LaPO4 [P21/c], geometry: r2SCAN / HSE06 hybrid DFT / calculated band gap 7.47 eV [experiment: band gap = 8.7 eV]
sulvanite Cu3VS4, geometry: r2SCAN / HSE06 hybrid DFT / calculated band gap 2.04 eV [experiment: band gap = 1.55 eV (powder, optical spectroscopy)]
CaV2O6 [C2/m], geometry: r2SCAN / B3LYP (remark: it relaxed far from the starting structure) / calculated band gap 4.76 eV
Pb2NbO2(SeO3)2Cl [P21], on the r2SCAN structure / CAM-B3LYP / calculated band gap 6.57 eV [experiment: Pb2NbO2(SeO3)2Cl (monoclinic): band gap = 3.67 eV]
BaCoF4 [Cmc21] / r2SCANh / calculated band gap 3.86 eV
B1 YN, geometry: r2SCAN / B3LYP / calculated band gap 1.58 eV [experiment: band gap = 1.5 eV]
alpha-TeO2 [P41212], geometry: r2SCAN / PBE0 / calculated band gap 4.87 eV [experiment: optical gap = 3.75 eV (α)]
Ca4Al6WO16 [I-43m] / HSE06+D3 (remark: D3 may have made this false) / calculated band gap 5.68 eV
NiPS3 [C2/m] / DFT (PBE) / calculated band gap 0.75 eV [experiment: band gap = 1.6 eV]
TlAgTe2 [I-4m2] / HSE06 hybrid DFT / calculated band gap 0.00 eV [experiment: TlAgTe2 (phase not stated): band gap = 0.6 eV]
scheelite LiLuF4 / PBE0 / calculated band gap 10.74 eV [experiment: band gap = 10.4 eV (scheelite, single crystal)]
LiGaO2 [Pna21], geometry: r2SCAN / mBJ / calculated band gap 5.55 eV [experiment: band gap = 5.2 eV]
Ag2PdO2 [Immm], geometry: r2SCAN / G₀W₀@r2SCAN, plus r2SCAN's shift by spin-orbit coupling / calculated band gap 0.89 eV
Ca3Fe2Si3O12 [Ia-3d] / PBE0 / calculated band gap 4.77 eV
CsCeCdSe3 [Cmcm], cell and ions relaxed in r2SCAN+rVV10 / B3LYP / calculated band gap 3.45 eV [experiment: band gap = 2.4 eV (orthorhombic)]
trigonal Cs3Sb2Cl9 [P321], cell and ions relaxed in r2SCAN+rVV10 / evGW0 / calculated band gap 4.08 eV [experiment: optical gap = 2.86 eV (single crystal, 295 K, UV-vis absorption edge)]
defect chalcopyrite ZnGa2Se4, geometry: r2SCAN / HISS / calculated band gap 2.92 eV [experiment: band gap = 2.2 eV (defect chalcopyrite, 298 K, approximate)]
In2BP3O12 [P63/m] / vdW-DF3-opt2 / calculated band gap 3.98 eV
EuCdGeS4 [Ama2], geometry: r2SCAN / HISS / calculated band gap 2.75 eV [experiment: band gap = 2.5 eV]
fluorite ZrO2 / r2SCAN0 / calculated band gap 6.18 eV [experiment: band gap = 5.8 eV (cubic fluorite, indirect)]
K2Mg(CO3)2 [R-3m] / r2SCAN+D4 / calculated band gap 4.90 eV
zero-dimensional perovskite Cs4PbBr6 [R-3c], on the r2SCAN+rVV10 structure / r2SCANh / calculated band gap 4.81 eV [experiment: optical gap = 3.6 eV (powder, 295 K, diffuse reflectance)]
rock-salt RbI, cell and ions relaxed in r2SCAN+rVV10 / LC-ωPBE / calculated band gap 9.77 eV [experiment: band gap = 6.1 eV (rocksalt)]
hemimorphite (Zn4Si2O7(OH)2·H2O) / PBE0 / calculated band gap 5.95 eV
NbBr5 [P-1] / B3LYP (remark: it relaxed far from the starting structure) / calculated band gap 3.07 eV [experiment: NbBr5 (phase not stated): band gap = 2.0 eV]
Bi12TiO20 [I23] / LAK / calculated band gap 2.93 eV [experiment: band gap = 3.1 eV (sillenite, single crystal)]
NaSmP2S6 [P21/c], geometry: r2SCAN / r2SCANh (remark: 4f levels left out) / calculated band gap 3.77 eV
VMoO5 [P4/n], geometry from r2SCAN+U with rVV10 dispersion / G₀W₀@HSE06 / calculated band gap 3.63 eV [experiment: optical gap = 0.9 eV (direct allowed extrapolation, lower of two edges, photoacoustic spectroscopy)]
antifluorite Na2S [Fm-3m] / r2SCAN0 / calculated band gap 4.54 eV
fluorite ThO2 / HSE06+D3 / calculated band gap 6.15 eV [experiment: band gap = 5.5 eV (approximate)]
spinel CoCr2O4 / HSE06+D3 (remark: D3 may have made this false) / calculated band gap 3.89 eV [experiment: band gap = 2.5 eV (single crystal, 10 K, optical conductivity onset from reflectivity)]
orthorhombic PdS2 / PBE0 / calculated band gap 2.45 eV [experiment: band gap = 0.7 eV]